With LDA, we obtain for ordered GeS₀.₂Te₀.₈ in #8 a cell volume per atom of 24 Å³ per atom.
Calculations on ordered Mg₀.₈Zn₀.₂O in #71 with PBEsol+D3(BJ) yield a cell volume per atom of 9 Å³ per atom.
With PBE, we obtain for marcasite iron ditelluride in #58 a cell volume per atom of 21 Å³ per atom. Measurements on it find a volume of 21.44 Å³/atom (diffraction).
Calculations on rock-salt SrTe in Fm-3m with PBEsol yield a cell volume per atom of 36 Å³ per atom.
Calculations on ordered Sn₀.₅Ge₀.₅ in #160 with PBEsol yield a cell volume per atom of 29 Å³ per atom.
With PET-MAD-S 1.6 (machine-learned potential), we obtain for Mo1 Nb1 Si4 in #65 a cell volume per atom of 14 Å³ per atom.
With PBEsol, we obtain for Au1 V1 Zn2 in #123 a cell volume per atom of 14 Å³ per atom.
With MACE-MPA-0 (machine-learned potential), we obtain for Hf1 O4 Sn1 in #113 a cell volume per atom of 13 Å³ per atom.
With PBEsol, we obtain for orthorhombic rhodium germanide a cell volume per atom of 15 Å³ per atom. Measurements on it find a volume of 15.01 Å³/atom (diffraction).
Calculations on AgCoAl in I4mm with MACE-MPA-0 (machine-learned potential) yield a cell volume per atom of 14 Å³ per atom.
Calculations on ordered Hf₀.₅Zr₀.₅O₂ in #59 with MACE-MPA-0+D3(BJ) (machine-learned potential) yield a cell volume per atom of 11 Å³ per atom.
With r2SCAN, we obtain for cadmium oxide in #131 a cell volume per atom of 16 Å³ per atom. In experiments on CdO (Fm-3m), the volume is 12.94 Å³/atom (diffraction).